ScLaO3 [P-6m2] was studied in PBE0, where its average volume per atom equals 18.5 Å³/atom. As measured, ScLaO3 (Pnma) has a volume of 13.31 Å³/atom (diffraction).
InZn2Lu [Fm-3m] was studied in DFT (LDA), where its average volume per atom equals 17.9 Å³/atom.
Within DFT-PBEsol, spinel Ga2ZnO4 [Fd-3m] (at 3 GPa) is found to have an average volume per atom of 10.2 Å³/atom.
Ag2PdY3 [P-3m1] was studied in LAK, where its average volume per atom equals 24.4 Å³/atom.
Within HISS, wurtzite CdO (+4.5% biaxial strain in the (10-10) plane) is found to have an average volume per atom of 16.4 Å³/atom. As measured, unstrained CdO (Fm-3m) has a volume of 12.94 Å³/atom (diffraction).
ZrNi6Si4 [P-6m2] was studied in DFT (LDA), where its average volume per atom equals 11.7 Å³/atom.
LiLa2AuO2S2 [P-4m2] was studied in DFT-r2SCAN, where its average volume per atom equals 18.1 Å³/atom.
Within DFT-r2SCAN, InMn [P4/mmm] is found to have an average volume per atom of 18.6 Å³/atom.
Within GFN1-xTB (tight binding), Al4PAs2Sb [I-4] is found to have an average volume per atom of 22.3 Å³/atom.
Within DFT-HSE06, BaSiF6 [R-3m] is found to have an average volume per atom of 13.3 Å³/atom. Experimentally, it has a volume of 13.08 Å³/atom (diffraction).
Within DFT-PBEsol, Al2InNAs2 [P3m1] is found to have an average volume per atom of 19.8 Å³/atom.
Rh3V [R-3m] was studied in DFT-PBEsol, where its average volume per atom equals 13.2 Å³/atom. Experimentally, Rh3V (Pm-3m) has a volume of 13.55 Å³/atom (diffraction).
Pt2Ge2TeS [P21] (at 5 GPa) was studied in PET-OMAD-S (machine-learned potential), where its average volume per atom equals 18.1 Å³/atom.
Within DFT (LDA), AlB2N3 [Cm] (at 5 GPa) is found to have an average volume per atom of 8.2 Å³/atom.
Within SG4, Y3ScO [Pm-3m] is found to have an average volume per atom of 22.3 Å³/atom.
Within DFT-HSE06, NbW2 [Cmcm] (+1.2% biaxial strain in the (100) plane) is found to have an average volume per atom of 16.6 Å³/atom.
Within DFT-r2SCAN, AuAsO4 [I-4] is found to have an average volume per atom of 13.6 Å³/atom.
BaSe3 [Cmcm] was studied in DFT-PBEsol, where its average volume per atom equals 32.1 Å³/atom. When BaSe3 (P-421m) is measured, the volume is 28.15 Å³/atom (diffraction).
Within HISS, WAlSe2S2 [Cmmm] is found to have an average volume per atom of 20.4 Å³/atom.
Within MACE-MPA-0 (machine-learned potential), BeBaPH [P3m1] is found to have an average volume per atom of 17.9 Å³/atom.
Within BEEF-vdW, PbSbO2Br [Cmcm] is found to have an average volume per atom of 21.3 Å³/atom.
FeSi-type RuGe was studied in DFT-PBEsol, where its average volume per atom equals 14.1 Å³/atom.
Within DFT-HSE06, Si4GeSn3 [P2] is found to have an average volume per atom of 25.4 Å³/atom.
Ir6Zn3ZrAl2 [Immm] (-1.5% biaxial strain in the (100) plane) was studied in HISS, where its average volume per atom equals 13.7 Å³/atom.
Sn4Si5Ge [Imm2] was studied in DFT-PBEsol, where its average volume per atom equals 25.6 Å³/atom.
Within DFT (LDA), GaIn5P6 [P-4m2] is found to have an average volume per atom of 24.0 Å³/atom.
Within r2SCAN+rVV10, Pb2STe [R-3m] is found to have an average volume per atom of 29.9 Å³/atom.
Zr3C2 [R3m] was studied in DFT-r2SCAN, where its average volume per atom equals 15.8 Å³/atom.
LaMg2As2 [P-3m1] was studied in DFT (LDA), where its average volume per atom equals 22.9 Å³/atom.
Within vdW-DF2, TiMo2S5Se [P3m1] is found to have an average volume per atom of 20.9 Å³/atom.
Within DFT-HSE06, HgK2F5 [P4/mmm] is found to have an average volume per atom of 20.2 Å³/atom.
Ir6Zn3Al2Ga [Immm] was studied in SevenNet-l3i5 (machine-learned potential), where its average volume per atom equals 13.9 Å³/atom.